ordered Hf0.5Zr0.5C (10-10) (R-3m), 5.7 Å thin film / PBEsol / E_surf: 4.04 J/m^2
LaPt5 (P6/mmm) / PBEsol / density ρ: 16.89 g/cm3 / average nearest-neighbor distance: 2.753 Å / a-axis length: 5.376 Å / length of lattice vector c: 4.376 Å / Pt–neighbour distance averaged over the 6 closest atoms: 2.684 Å; vs experiment: a = 5.386, c = 4.378 Å (Cu5Ca type)
GaAl4P5 (R3m), (11-20) surface, 5.8 Å film / HSE03 / electron affinity χ: 5.06 eV
Hf2ZrSSe5 (Cm) / HSE06@PBE / calculated E_gap: 1.32 eV
L12 Co3Al / RPBE / calculated E_gap: 0.00 eV
Pb2FeTaO6 (lead iron tantalate) (Fm-3m) / PBEsol (remark: not the ground state) / maximum local spin moment: 3.972 μ_B; vs experiment: Pb2FeTaO6 (alloy, R3m): ordered moment = 3.08 μB (for Fe, 10 K, neutron powder diffraction)
IrPtSi2 (010) (Pmc2_1), 6.0 Å thin film / PBEsol / work function Φ: 3.87 eV
Si5C3 (P1) / r2SCAN / a-axis length: 3.198 Å / b-axis length: 5.680 Å / length of lattice vector c: 5.739 Å
ordered Sn2.5Ge0.5C2 (11-20) (R3m), 3.7 Å thin film / PBEsol / E_surf: 0.95 J/m^2
CuAgTi3TeP6O24 (R3) / PBEsol (remark: doubtful: the cell and its end members may not have kept one structure) / mixing enthalpy with respect to R3 Cu2Ti3TeP6O24 and R3 Ag2Ti3TeP6O24: 5.581 meV/atom
Th3P4-type hafnium(IV) nitride, C_N, site fraction 1/16 / PBEsol / ΔE_sub: 3.54 eV
Sb2Te3 (R-3m), sheet, 2 layers / LDA / electron affinity χ: 4.58 eV
Zr4PtPd3Si2Ge2 (Pm) / PET-OMat-S (machine-learned potential) / enthalpy of formation: -0.99 eV/atom
SnSi2N4 (Pm) / r2SCAN / ε_s: 10.1
IrCoSi4 (R-3m) / PBE / a-axis length: 3.885 Å / length of lattice vector c: 19.55 Å / density ρ: 7.087 g/cm3 / average nearest-neighbor distance: 2.334 Å / shortest nearest-neighbor distance: 2.279 Å
ordered ScGa0.5Al0.5O3 (R3), Sn_Ga, site fraction 1/4 / RPBE / calculated largest spacing between adjacent energy levels near the Fermi level: 3.057 eV / calculated energy gap between occupied and unoccupied states: 0.254 eV
zinc-blende Si0.5Ge0.5 (110) (F-43m), H-capped slab of thickness 15.7 Å / LDA / valence band maximum below the vacuum level: 4.26 eV
SbAsI6 (R3), freestanding sheet, 2L / PBE0@PBE / calculated min. direct gap: 3.456 eV
ZnGeBr6 (R3), freestanding sheet, 3L / PBEsol+D3 (remark: doubtful) / electron affinity χ: 5.60 eV
ordered TiSi0.5Ge0.5 (P2/m), V_Ge[0], supercell of 24 atoms / r2SCAN / DOS near E_F (about ±0.4 eV): 0.653 states/eV per atom
ScNbSi2 (Pmc21), (010) surface, 10.4 Å film / r2SCAN / DOS near E_F (about ±0.2 eV): 0.654 states/eV per atom
InSb, (110) film, about 9 Å thick / PBEsol / electron affinity χ: 3.86 eV
YNbO4 (yttrium niobate) (P2/c) / HSE06@PBE / calculated min. direct gap: 5.851 eV; vs experiment: YNbO4 (C2/c): band gap = 4.4 eV (transmittance)
BaZrTe6 (Amm2), freestanding sheet, 2L / LDA (remark: doubtful) / work function Φ: 4.70 eV
FeSi-type cobalt monosilicide / PBEsol / calculated E_gap: 0.00 eV
cubic SrF2 (Fm-3m), (111) surface, 10.0 Å film / PBEsol / valence band maximum below the vacuum level: 7.73 eV; vs experiment: SrF2 (Fm-3m): ionisation energy = 10.96 eV (printed as work function, counted from valence band top)
NiAs-type chromium antimonide (11-20), 6.0 Å thin film / PBEsol (remark: doubtful: it includes the strain energy of another functional's geometry) / E_surf: 1.27 J/m^2
CoNi3Si8 (Pm-3m), Si_Ni[0], supercell of 24 atoms / SCAN / DOS near E_F (about ±0.4 eV): 0.261 states/eV per atom
Ga2S3 (R-3), (11-20) surface, 6.2 Å film / PBE (remark: doubtful: the cells may differ in a second way, such as a distortion that only some of them made, so their differences needn't come from the stated change) / electron affinity χ: 4.25 eV
ordered InAs0.75P0.25 (P-42m), S_As (site 1 of 2), +1.6% equibiaxial strain parallel to (001), S doping level 16.7% / PBE / calculated energy gap between occupied and unoccupied states: 0.000 eV
titanium dioxide(B), (100) surface, 11.7 Å thin film / SCAN (remark: doubtful: it includes the strain energy of another functional's geometry) / E_surf: 0.93 J/m^2; vs experiment: TiO2 (rutile, P42/mnm): mean surface energy = 2.2 J/m² (anhydrous surface)
ordered BiSbS0.5Te2.5 (010) (Cm), 6.4 Å thin film / PBEsol / E_surf: 0.44 J/m^2